Calculated properties

trigonal MgNi5Te6 (P-31m, #162) was studied in PBEsol+DMFT, where its computed electronic band gap equals 0.00 eV.
Within MACE-MPA-0+D3(BJ) (machine-learned potential), rhombohedral Sr4ZnHg3O8 (R-3m, #166) is found to have an enthalpy of formation of -1.94 eV atom⁻¹.
Ge incorporated on the Sn sublattice (site 1 of 2) in monoclinic SrCaSn2Te4 (P2/m, #10) (substitution level 1/8) was studied in optB88-vdW (remark: doubtful: it includes the strain energy of another functional's geometry), where its substitutional energy equals 0.64 eV.
Within hybrid DFT (HSE06), neutral N in an interstitial position in tetragonal Mg2Au4AgZn (P4/mmm, #123) (periodic cell with 32 atoms) is found to have a D(E) averaged from about 0.4 eV below to about 0.4 eV above EF of 0.218 states/eV per atom.
Within HISS, a (101)-oriented tetragonal V8Sn surface (I4/mmm, #139) (d_slab = 8.6 Å) is found to have a computed electronic band gap of 0.00 eV.
Within hybrid DFT (HSE06), Te incorporated on the Se sublattice (next to 4 Zn) in triclinic CdZn7S6Se2 (P1, #1) (substitution level 1/4) is found to have a substitutional energy of 0.86 eV.
Al incorporated on the Ge sublattice in orthorhombic Ta2Ge (Pnma, #62) (substitution level 1/8) was studied in PET-OMat-S (machine-learned potential), where its substitutional energy equals 0.42 eV.
Within r²SCAN-L, Au incorporated on the Mn sublattice in cubic manganese aluminum (Pm-3m, #221) (substitution level 1/16) is found to have a D(E) averaged from about 0.4 eV below to about 0.4 eV above EF of 0.708 states/eV per atom, a spin polarization near EF of -30.66 %, a total spin magnetic moment of the cell of 43.69 μ_B and a largest atomic spin magnetic moment of 3.124 μ_B.
Within M06-2X, Se substituting for Po in SrPo (Fm-3m) (1 in 16) is found to have a computed max. energy gap near EF of 4.541 eV and a computed highest occupied to lowest unoccupied eigenvalue gap of 4.541 eV.
Within hybrid DFT (HSE06), the (010) surface of SrTaF7 (P21/m) (7.2 Å film) is found to have a surface energy per unit area of 0.20 J/m^2.
Within DFT (r2SCAN), Ti substituting for Nb in NbSn5 (Pmma) (1 in 4) is found to have a D(E) averaged from about 0.4 eV below to about 0.4 eV above EF of 0.440 states/eV per atom.
Within DFT-PBEsol, a (10-10)-oriented hexagonal diiron silicide surface (P-62m, #189) (d_slab = 16.7 Å) is found to have a surface energy per unit area of 2.65 J/m^2.
A neutral vacancy on the Zn sublattice (site 1 of 4) in trigonal Ca3LaZn8 (P3, #143) (periodic cell with 36 atoms) was studied in DFT (r2SCAN), where its average outward movement of the atoms coordinating the defect site equals 0.006 Å and its maximum host-atom displacement Δr_max equals 0.090 Å.
Pb7S6Te (R-3m) was studied in DFT (r2SCAN), where its a equals 4.281 Å and its unit cell dimension c equals 73.32 Å.
tetragonal Zr2Ta2Rh (I4/mmm, #139) was studied in hybrid DFT (HSE06) (remark: doubtful: it includes the strain energy of another functional's geometry), where its enthalpy of formation equals -0.38 eV atom⁻¹.
Within hybrid DFT (HSE06), a neutral vacancy on the In sublattice in tetragonal Ti9ZnIn2 (P4/mmm, #123) (supercell size: 24 atoms, reference: pure elements) (remark: doubtful: it includes the strain energy of another functional's geometry) is found to have a formation energy of 3.79 eV.
rhombohedral Mn3Fe4 (R3, #146) was studied in PBEsol+DMFT (remark: doubtful: the result may owe much to the strain of another method's geometry), where its long-time d-shell moment in the paramagnet (maximum over sites) equals 1.707 μ_B and its largest equal-time local magnetic moment of any d shell equals 2.571 μ_B.
Within Stillinger-Weber (force field), orthorhombic HgZn2S3 (Fdd2, #43) is found to have a Hill-averaged shear modulus GH of 22.85 GPa, a polycrystalline Young's modulus (Hill) of 62.44 GPa, an isotropic Poisson ratio (VRH) of 0.366, a longitudinal wave speed cL in a polycrystal of 4.431 km/s, a polycrystalline shear wave velocity of 2.036 km/s and a θD from elastic constants of 245.8 K.
Within DFT (r2SCAN), Sc2ZnO4 spinel is found to have an a of 8.727 Å.
TiCo7 (Fm-3m) was studied in PBEsol+DMFT, where its long-time d-shell moment in the paramagnet (maximum over sites) equals 0.655 μ_B and its largest equal-time local magnetic moment of any d shell equals 1.641 μ_B.
Within PET-OMAD-S (machine-learned potential), tetragonal Tl2HgSnTe4 (I-42m, #121) is found to have an average volume per atom of 31.1 Å³/atom. In the lab, it shows a volume of 31.54 Å³/atom (175 K, diffraction).
A neutral vacancy on the Ag sublattice in monoclinic Ti3AgAl4 (P2/m, #10) (supercell size: 32 atoms, reference: pure elements) was studied in MS2 (remark: doubtful: it includes the strain energy of another functional's geometry), where its formation energy equals 0.99 eV.
Fe3Pd5 (Cmmm) was studied in LAK, where its net spin moment equals 1.43 μB per atom.
Within DFT (r2SCAN), SrTeO4 (P2/c) is found to have a me* of 0.54 m_0.